Simulation summary

Calculations on monoclinic In$_2$LaPd$_2$ (104) (P2$_1$/m) with r2SCAN yield an E$_{surf}$ of 1.02 J/m².
Calculations on orthorhombic MgNi$_2$P (110) (Pnma) (spin polarisation off) with r2SCAN yield a work function φ of 4.39 eV.
With r2SCAN+U, we obtain for BiCr8Mo7F48 (R-3) (remark: the magnetic order is undecided) a maximum local magnetic moment of 2.38 μ_B, a μ_0M_s of 0.04 T and a ferromagnetic stabilization energy relative to the lowest competing magnetic order of -8 meV per magnetic atom.
Calculations on monoclinic BeCuGaSe$_3$ (Cm) with r2SCAN yield an incompressibility of 72 GPa.
Calculations on tetragonal CuOSeY (P4/nmm) with PBE0 yield a theoretical min. direct gap of 3.08 eV, a theoretical band gap including spin-orbit coupling of 2.99 eV, a D$_{calc}$ of 6.24 g/cm³ and an energy relative to competing phases of -24 meV atom⁻¹. In experiments on it, the optical gap is 2.58 eV (polycrystal, bulk) and the band gap is 2.58 eV (tetragonal layered LaCuOS-type, powder, diffuse reflectance).
With r2SCAN+rVV10, we obtain for orthorhombic CrPb$_{27}$Sn$_8$Te$_{36}$ (Amm2) an E$_f$ of -0.42 eV per atom.
Calculations on trigonal N$_3$YZr$_2$ (01-13) (P-3m1) with r2SCAN yield a work function φ of 2.43 eV.
Calculations on monoclinic Hg$_8$Mg$_7$O$_{16}$Rh (C2/m) with r2SCANh yield an E$_f$ of -1.52 eV per atom.
Calculations on a tungsten dopant on a vanadium site in orthorhombic Mg$_3$O$_8$V$_2$ (Cmce) with r2SCAN, against HSE06's band edges yield a donor ionization energy ΔE$_D$ from the conduction band edge of 1.36 eV, a trap depth of the deepest defect level, relative to the nearest band edge of 1.36 eV, a defect luminescence band maximum of 2.65 eV and a classical capture barrier of 1.84 eV.
With r2SCAN+rVV10, we obtain for monoclinic O$_8$Rb$_2$W (P2$_1$/c) an electron density-of-states effective mass of 9.86 m_e, a valence-band DOS effective mass of 11.37 m_e, a minimum CB to CB+1 separation ΔE$_{min}$ around the CBM of 0.00 eV, an effective electron mass m$_n$* in the direction of lowest mass of 10.52 m_e, an energy of the lowest opposite-spin conduction state above the conduction band minimum of 0.00 eV and a splitting between the lowest and next conduction bands at the conduction band minimum of 0.03 eV.
With r2SCAN, we obtain for rhombohedral AuHo$_2$Zn$_{16}$ (11-20) (R3m) an E$_{surf}$ of 1.26 J/m².
With r2SCAN, we obtain for orthorhombic CuNiSbSn (Pmma) a D$_{calc}$ of 8.38 g/cm³, an energy relative to competing phases of 25 meV atom⁻¹, an atomisation energy per atom of 3.70 eV per atom and an electronic density of states at the Fermi level N(E$_F$) of 0.41 per eV per atom.
Calculations on the (110) surface of Ag2CdGeTe4 (I-4) with r2SCAN (remark: on (110), next to Ag and Te) yield an energy barrier for dissociating gaseous H$_2$ on the surface (r²SCAN) of 1.12 eV, a r²SCAN co-adsorption energy of adjacent H$_2$ fragments of 0.97 eV and a r2SCAN transition-state energy for H$_2$ dissociation of 1.12 eV.
Calculations on tetragonal BiIn$_7$K$_2$ (P-4m2) with r2SCAN+rVV10 yield a mean atomic volume of 30.8 Å3/atom.
Calculations on monoclinic LiO$_6$PrSrTe (Cm) with r2SCAN (remark: 4f moments left out) yield a net magnetization of 0.00 μB/atom.
With r2SCAN, we obtain for the (110) surface of BePt7(SO4)8 (P-1) (remark: may be polar) an E$_{surf}$ of 0.50 J/m².